Simulation summary

HSE06+D3 gives orthorhombic Sb2Se3 in Pnma (-2% biaxial strain in the (100) plane) (remark: without LO-TO splitting) a maximum zone-center phonon frequency (no LO-TO splitting) of 242 cm^-1. Measurements on unstrained Sb2Se3 (orthorhombic Pbnm, Pnma) find a highest zone-centre phonon of 213.3 cm⁻¹ (single crystal, Raman spectroscopy).
SCAN+rVV10 gives Eu2O2Se in P-3m1 (-2% uniaxial strain along [11-20]) a calculated band gap of 0.0 eV.
PET-MAD-S 1.6 (machine-learned potential) predicts that cubic Ni2ZrMg in Fm-3m (remark: without LO-TO splitting) has a maximum zone-center phonon frequency (no LO-TO splitting) of 292 cm^-1.
DFT (LDA) predicts that monoclinic Ca6Si2SO in C2/m has an E_f of -1.4 eV per atom.
Stillinger-Weber (force field) gives Hg4CdSe2Te3 in Imm2 (-1% biaxial strain in the (010) plane) a lowest zone-center optical phonon frequency (negative if imaginary) of 32.11 cm^-1.
PBE0 predicts that YSc2InN4 in P4mm (+1.5% biaxial strain in the (001) plane) has a calculated band gap of 2.2 eV.
MACE-MPA-0 (machine-learned potential) predicts that rhombohedral Zn3PdCa2 in R-3m (remark: without LO-TO splitting) has a maximum zone-center phonon frequency (no LO-TO splitting) of 167 cm^-1.
rVV10 gives trigonal PtWS3Te in P3m1 a polycrystalline shear modulus in the Voigt-Reuss-Hill approximation of 25.24 GPa, a Young's modulus E in the Hill approximation of 64.01 GPa, an elastic stiffness constant C11 of 130.2 GPa, an elastic stiffness constant C12 of 30.32 GPa, an elastic stiffness constant C13 of 23.98 GPa and an elastic stiffness constant C33 of 47.29 GPa.
DFT-PBEsol gives triclinic Ba3As2P4N8O6 in P-1 an average electron effective mass of 0.70 m_e.
DFT-HSE06 gives tetragonal Sn2ZrHfS8 in I-4m2 a calculated direct band gap of 2.097 eV and a direction-averaged hole mass mh (harmonic mean) of 0.645 m_e.
DFT-HSE06 predicts that orthorhombic CrSBr in Pmmn has a highest spin magnetic moment among all atomic sites of 2.879 μB. In the lab, it shows an ordered moment of 3.09 μB (for Cr, at 1.8 K, by neutron diffraction, on a powder).
r2SCAN+rVV10 gives tetragonal AlPt2Mg in P4/mmm a N(E) within ~0.2 eV of EF of 0.256 states/eV per atom, a Fermi-surface average of vF of 7.751 10⁵ m/s, a direction-averaged Drude plasma frequency of 6.542 eV, an ab-plane unscreened plasma frequency of 6.106 eV, a ħω_p,c of 7.335 eV and a ρ × λ (directional average) of 13.32 10⁻¹⁶ Ω m².
DFT-HSE06 gives tetragonal AgNb5 in P4/mmm an E_f of 0.1 eV per atom.
PET-OMat-S (machine-learned potential) gives ZrSi2 in Cmcm (-2% biaxial strain in the (001) plane) a lowest zone-center optical phonon frequency (negative if imaginary) of 154.3 cm^-1.
r2SCAN+D4 predicts that trigonal Ag3PO4 in P-3m1 (+1% uniaxial strain along [11-20], other dimensions held) has a calculated band gap of 0.4 eV.
r2SCAN-L gives monoclinic SnGaTi4 in C2/m (remark: doubtful: it includes the strain energy of another functional's geometry) an E_f of -0.3 eV per atom.
MACE-MPA-0 (machine-learned potential) gives cubic AgPd2Sb in Fm-3m a lowest zone-center optical phonon frequency (negative if imaginary) of 91.83 cm^-1.
DFT-HSE06 predicts that chalcopyrite-type ZnGeP2 has a calculated band gap of 1.9 eV. Measurements on ZnGeP2 (I-42d) find a band gap of 2.0 eV (single crystal, absorption edge and electroreflectance).
DFT-PBEsol gives monoclinic Ca2CN2Cl2 in C2/m an E_f of -1.6 eV per atom.
SevenNet-l3i5 (machine-learned potential) predicts that orthorhombic IrNb5 in Cmmm has a polycrystalline shear modulus in the Voigt-Reuss-Hill approximation of 29.90 GPa, a Young's modulus E in the Hill approximation of 85.50 GPa, a polycrystalline Poisson's ratio ν (Hill average) of 0.430, an isotropic aggregate VP of 4.867 km s⁻¹, a transverse sound velocity vt of the polycrystalline aggregate of 1.706 km s⁻¹ and a Debye temperature from elastic constants of 221.6 K.
AM05 predicts that tetragonal TlNiSc2 in P4/mmm has an E_f of -0.4 eV per atom.
DFT (LDA) gives Hf2Zr3Rh in R-3m (on the lattice of Hf2Ti3Rh) a N(E) within ~0.2 eV of EF of 0.946 states/eV per atom.
DFT-r2SCAN predicts that trigonal Sr3OS2 in P-3m1 (remark: without LO-TO splitting) has a maximum zone-center phonon frequency (no LO-TO splitting) of 337 cm^-1.
GW (G0W0@r2SCAN) gives orthorhombic CdSrBaF6 in Imm2 a calculated direct band gap of 8.069 eV.
DFT (LDA) predicts that rhombohedral AuCa2O2Br in R-3m has a polycrystalline shear modulus in the Voigt-Reuss-Hill approximation of 25.80 GPa, a Young's modulus E in the Hill approximation of 69.12 GPa, an elastic stiffness constant C11 of 110.5 GPa, an elastic stiffness constant C12 of 57.87 GPa and an elastic stiffness constant C13 of 45.64 GPa.
DFT-HSE06 gives orthorhombic GaAgSTe in I212121 a mass per unit volume of 5.375 g/cm³, an average nearest-neighbor distance ⟨dNN⟩ of 2.473 Å, a lattice parameter a of 5.919 Å, a b lattice parameter of 6.290 Å, a unit cell dimension c of 11.19 Å and an avg. distance from S to its 4 NNs of 2.484 Å.
PET-OMAD-S+D3(BJ) (machine-learned potential) gives monoclinic Ga2InAl2As5 in Cm (+2.4% biaxial strain in the (010) plane) a lowest zone-center optical phonon frequency (negative if imaginary) of 48.28 cm^-1.
DFT-HSE06 gives tetragonal PdRb2H4 in P42/mnm a calculated band gap of 4.3 eV.
DFT-r2SCAN gives MgHgS2 in P-4m2 (at 2 GPa) a mean atomic volume of 23 Å3/atom.
DFT-HSE06 predicts that triclinic BiCdRbBr3Cl3 in P1 has an E_f of -1.3 eV per atom.
DFT-r2SCAN predicts that hexagonal MgHfB4 in P6/mmm (1 + 1 superlattice) has a basal-plane resistivity due to electron-phonon scattering at 300 K of 7.719 μΩ·cm, a phonon-limited electrical resistivity ρc at 300 K of 6.377 μΩ·cm, an electron-phonon mass enhancement parameter λ of 0.211 and an electronic mean free path ℓ at 300 K of 28.48 nm.
MACE-MPA-0 (machine-learned potential) predicts that tetragonal ScNi2Ge2 in I4/mmm has a lowest zone-center optical phonon frequency (negative if imaginary) of 90.35 cm^-1.